Computed values

[DFT-HSE06] MgO [Fm-3m], Ga substituting for Mg, 1 in 16: calculated widest DOS gap near the Fermi level E_F = 4.094 eV, calculated gap between the highest occupied and lowest unoccupied levels = 0.509 eV, net magnetic moment of the simulation cell (spin only) = 1 μ_B, largest local magnetic moment (spin contribution) = 0.426 μ_B [experiment: undoped MgO (Fm-3m): band gap 7.7 eV (approximate)]
[DFT-PBEsol] rutile GeO2, Rh substituting for Ge (Rh_Ge), site fraction 1/16: calculated widest DOS gap near the Fermi level E_F = 0.899 eV, calculated gap between the highest occupied and lowest unoccupied levels = 0.089 eV [experiment: undoped GeO2 (rutile, P42/mnm): band gap 4.68 eV (10 K, optical absorption)]
[HSE06+D3(BJ)] GeS2 [P42/nmc, tetragonal]: calculated widest DOS gap near the Fermi level E_F = 2.371 eV, calculated gap between the highest occupied and lowest unoccupied levels = 2.371 eV [experiment: GeS2 (amorphous): optical gap 3.07 eV (298 K, Tauc gap)]
[RS-DDH] KLiPdCl6 [P312, trigonal], F substituting for Cl (F_Cl), site fraction 1/36: calculated widest DOS gap near the Fermi level E_F = 3.953 eV, calculated gap between the highest occupied and lowest unoccupied levels = 3.953 eV
[r2SCAN+rVV10] RbKAuP [Ama2, orthorhombic]: calculated widest DOS gap near the Fermi level E_F = 1.147 eV, calculated gap between the highest occupied and lowest unoccupied levels = 1.147 eV
[DFT-HSE06] B-Ta2O5, Ce substituting for Ta (Ce_Ta), site fraction 1/12 (remark: doubtful: a missing or small moment may come from starting with too little spin, or none): calculated widest DOS gap near the Fermi level E_F = 3.890 eV, calculated gap between the highest occupied and lowest unoccupied levels = 0.000 eV, net magnetic moment of the simulation cell (spin only) = 0.000 μ_B, largest local magnetic moment (spin contribution) = 0.009 μ_B [experiment: undoped Ta2O5 (Amm2): band gap 4.0 eV (powder, diffuse reflectance)]
[DFT-HSE06] β-BiTaO4, Cr substituting for Bi (Cr_Bi) (site 1 of 2), site fraction 1/4: calculated widest DOS gap near the Fermi level E_F = 3.701 eV, calculated gap between the highest occupied and lowest unoccupied levels = 3.701 eV, net magnetic moment of the simulation cell (spin only) = 3 μ_B [experiment: undoped BiTaO4 (P-1): band gap 3.06 eV (powder, UV-vis diffuse reflectance)]
[DFT-HSE06] ordered Mg0.125Cd0.875O [P3m1, trigonal], Zn substituting for Cd (Zn_Cd) (site 2 of 3), site fraction 1/21: calculated widest DOS gap near the Fermi level E_F = 1.474 eV, calculated gap between the highest occupied and lowest unoccupied levels = 1.474 eV
[HSEsol] In3Ga2P2As3 [Imm2]: calculated widest DOS gap near the Fermi level E_F = 1.025 eV, calculated gap between the highest occupied and lowest unoccupied levels = 1.025 eV
[DFT-HSE06] Hg2NiTeO6 [R-3, rhombohedral], neutral Te on the Hg site (Te_Hg), supercell size: 40 atoms (remark: not the ground state; doubtful): calculated widest DOS gap near the Fermi level E_F = 1.153 eV
[RS-DDH] CaZnSi2O6 clinopyroxene, Ge substituting for Si (Ge_Si), site fraction 1/8: calculated widest DOS gap near the Fermi level E_F = 7.317 eV, calculated gap between the highest occupied and lowest unoccupied levels = 7.317 eV
[DFT-PBEsol] In2GaAl4P7 [Imm2, orthorhombic], neutral Ga on the P site (Ga_P) (next to 4 Al), supercell size: 28 atoms (remark: doubtful: the moment doesn't fit the electron count, so bands are partly filled on this k-mesh): calculated widest DOS gap near the Fermi level E_F = 0.333 eV, calculated gap between the highest occupied and lowest unoccupied levels = 0.000 eV
[DFT-HSE06] Sr2Mn2OSe2F2 [I4/mmm], S substituting for Se, 1 in 8: calculated widest DOS gap near the Fermi level E_F = 2.766 eV, calculated gap between the highest occupied and lowest unoccupied levels = 2.766 eV, net magnetic moment of the simulation cell (spin only) = 0.000 μ_B, largest local magnetic moment (spin contribution) = 4.246 μ_B
[DFT-HSE06] Tl2PdBr4 [P4/mmm, tetragonal], neutral Tl vacancy defect (Vac_Tl), supercell size: 28 atoms: calculated widest DOS gap near the Fermi level E_F = 1.724 eV, calculated gap between the highest occupied and lowest unoccupied levels = 0.000 eV
[DD-RSH-CAM] Mg4SnSiO8 [C2/m, monoclinic], neutral Si on the Mg site (Si_Mg) (4-fold site), supercell size: 28 atoms (remark: doubtful): calculated widest DOS gap near the Fermi level E_F = 3.260 eV
[DFT-HSE06] FrCuO [Cmcm, orthorhombic], F substituting for O (F_O), x_F = 8.33%: calculated widest DOS gap near the Fermi level E_F = 1.683 eV, calculated gap between the highest occupied and lowest unoccupied levels = 0.000 eV
[HSE06+D3(BJ)] LiH3NI [P21], neutral H vacancy (site 2 of 3), 48-atom cell (remark: doubtful): calculated widest DOS gap near the Fermi level E_F = 2.746 eV
[DFT-HSE06] chalcopyrite MgGeAs2, Nb substituting for Mg (Nb_Mg), site fraction 1/10 (remark: doubtful): calculated widest DOS gap near the Fermi level E_F = 0.515 eV
[LAK] Mg2SiO4 [P-3m1, trigonal], Se substituting for Si (Se_Si), site fraction 1/6: calculated widest DOS gap near the Fermi level E_F = 3.656 eV, calculated gap between the highest occupied and lowest unoccupied levels = 3.656 eV [experiment: undoped Mg2SiO4 (forsterite, Pnma): optical gap 7.5 eV (single crystal, onset of absorption, possibly excitonic, band gap may be higher, optical transmission)]
[DFT-HSE06] BaTeO4 [P21/c]: calculated widest DOS gap near the Fermi level E_F = 4.330 eV, calculated gap between the highest occupied and lowest unoccupied levels = 4.330 eV
[DD-PBE0] titanite-type CaGe2O5 [C2/c, monoclinic], Si substituting for Ge (Si_Ge) (6-fold site), site fraction 1/8: calculated widest DOS gap near the Fermi level E_F = 5.798 eV, calculated gap between the highest occupied and lowest unoccupied levels = 5.798 eV
[HSEsol] Cd6HgS4Se3 [R3m]: calculated widest DOS gap near the Fermi level E_F = 1.215 eV, calculated gap between the highest occupied and lowest unoccupied levels = 1.215 eV
[DFT-PBEsol] NaBTiO4 [I-4], Cd substituting for Na, 1 in 5: calculated widest DOS gap near the Fermi level E_F = 3.046 eV, calculated gap between the highest occupied and lowest unoccupied levels = 0.192 eV
[DD-RSH-CAM] In2Ga2Al3N7 [R3m, rhombohedral]: calculated widest DOS gap near the Fermi level E_F = 2.292 eV, calculated gap between the highest occupied and lowest unoccupied levels = 2.292 eV